Computed values

Task: estimate the GGA-PBEsol result for Ni$_{2}$U (space group #194) (remark: doubtful).
Answer: density of states within about 0.4 eV of the Fermi level 1.780 states/eV per atom

Q: What does r²SCAN give for Ag$_{V}$ in rutile O$_{2}$V (1 in every 8 substituted)?
A: The density of states within about 0.4 eV of the Fermi level is 0.334 states/eV per atom, the spin polarisation near the Fermi level is 86.05 %, the net spin moment of the cell is 4.004 μB and the largest spin moment on one atom is 0.753 μB.

Task: estimate the BEEF-vdW result for the (010) surface of Ti5C4O (space group Immm) (8.5 Å film).
Answer: density of states within about 0.2 eV of the Fermi level 0.229 states/eV per atom

Task: estimate the GGA-PBEsol result for the (11-20) surface of RhCo2Ni (space group P3m1) (7.7 Å film).
Answer: mean distance to the nearest neighbour 2.398 Å, distance between the film's outermost nuclei 6.523 Å and shortest distance between two atoms 2.345 Å

Task: estimate the TM result for Ta substituting for Sn in fluorite-type PtSn2 (space group Fm-3m) (1 in 16) (remark: doubtful: it includes the strain energy of another functional's geometry).
Answer: substitution energy 0.73 eV

Task: estimate the HISS+SOC result for a freestanding sheet of Te$_{2}$W (space group #187) (3 monolayers).
Answer: computed band gap 1.04 eV
In experiments on Te2W (6-layer polytype, Pmn21), the band gap is 0.03 eV (film, doped, 2 layers, 10 K, ARPES).

Q: What does r²SCAN give for Lu$_{V}$ (12-fold site) in Se$_{4}$V$_{5}$ (space group #87) (1 in every 15 substituted)?
A: The density of states within about 0.4 eV of the Fermi level is 0.721 states/eV per atom.

Task: estimate the GGA-PBEsol result for Cu substituting for Ir (4-fold site) in Mg2TiIr5B2 (space group P4/mbm) (1 in 20).
Answer: density of states within about 0.4 eV of the Fermi level 0.239 states/eV per atom

Q: What does r²SCAN+rVV10 give for MgPb$_{3}$S$_{3}$Se (space group #8)?
A: The mean electron effective mass is 0.25 electron masses.

Task: estimate the r²SCAN result for Ga$_{Al}^{0}$ (site 5 of 5) in Al$_{5}$As$_{6}$Ga$_{2}$P (space group #8) (28-atom supercell, elemental reference states).
Answer: formation energy 0.36 eV

Q: What does r²SCAN+SOC give for Pt substituting for Nb (site 2 of 2) in NbSe2 (space group P63/mmc) (1 in 16) (remark: doubtful: it includes the strain energy of another functional's geometry)?
A: The substitution energy is 2.37 eV.

Q: What does r²SCAN+SOC give for Si substituting for Bi in BaBi3 (space group Pm-3m) (1 in 24) (remark: doubtful)?
A: The density of states within about 0.4 eV of the Fermi level is 0.632 states/eV per atom.

Task: estimate the GW (G0W0 from r²SCAN) result for a neutral Ga vacancy (site 1 of 4) in InGa4N5 (space group Cm) (30-atom cell).
Answer: computed widest gap near the Fermi level 0.730 eV
In the lab, In0.20Ga0.80N (alloy, P63mc) shows a band gap of 2.4 eV (film, 298 K, n-type, corrected for Fermi energy using interpolated electron mass, resonant Raman scattering).

Task: estimate the r²SCAN result for Pb$_{As}$ in As$_{2}$Pd$_{7}$Te$_{2}$Zn (space group #139) (1 in every 4 substituted).
Answer: density of states within about 0.4 eV of the Fermi level 0.422 states/eV per atom

Task: estimate the GGA-PBEsol result for NdO$_{8}$Sc$_{3}$ (space group #8).
Answer: net magnetic moment 0.25 μB per atom

Task: estimate the TM result for Se$_{N}$ (site 1 of 4) in Hf$_{3}$N$_{2}$O$_{3}$ (space group #8) (1 in every 8 substituted) (remark: doubtful: it includes the strain energy of another functional's geometry).
Answer: substitution energy 3.26 eV

Q: What does optPBE-vdW give for P substituting for N (site 2 of 4) in ZrTi2N3 (space group P-3m1) (1 in 24) (remark: doubtful: it includes the strain energy of another functional's geometry)?
A: The substitution energy is 3.37 eV.

Q: What does rVV10 give for Ga$_{Al}$ (3-fold site) in Al$_{5}$Ba$_{3}$ (space group #194) (1 in every 20 substituted)?
A: The density of states within about 0.4 eV of the Fermi level is 0.504 states/eV per atom.

Task: estimate the r²SCAN result for V$_{Au}^{0}$ (next to 6 Au, 2 Ga and 6 Mg) in Au$_{6}$GaMg$_{5}$ (space group #12) (calculated in a cell of 24 atoms).
Answer: mean outward shift of the defect site's first shell of neighbours -0.040 Å and largest shift of a host atom 0.086 Å

Task: estimate the GGA-PBEsol result for the (110) facet of Co$_{5}$Ga$_{4}$Mg (space group #123) (film thickness 4.1 Å).
Answer: density of states within about 0.2 eV of the Fermi level 1.230 states/eV per atom, spin polarisation near the Fermi level -64.40 % and largest spin moment on one atom 1.458 μB

Q: What does GGA-PBEsol give for the (001) surface of Tl2CdGeS4 (space group I-42m) (6.5 Å film)?
A: The computed band gap is 0.00 eV.

Task: estimate the GGA-PBEsol result for B$_{i}^{0}$ in O$_{3}$RuTi (space group #148) (calculated in a cell of 40 atoms).
Answer: net spin moment of the cell 1 μB and largest spin moment on one atom 0.375 μB

Task: estimate the r²SCAN result for Sc$_{Al}^{0}$ in AlGaN$_{4}$Sc$_{2}$ (space group #6) (32-atom supercell, elemental reference states).
Answer: formation energy -0.42 eV

Task: estimate the r²SCAN result for V$_{Pd}^{0}$ in AlPd$_{2}$Y$_{2}$ (space group #127) (calculated in a cell of 30 atoms).
Answer: mean outward shift of the defect site's first shell of neighbours -0.006 Å and largest shift of a host atom 0.144 Å